Calculated properties

With r2SCAN+rVV10, we obtain for monoclinic cadmium metasilicate a volume of 12.6 Å³/atom. In the lab, it shows a volume of 12.62 Å³/atom (293 K, diffraction). With r²SCAN, we obtain for Hf₅ON₄ in I4/m a volume of 11.6 Å³/atom.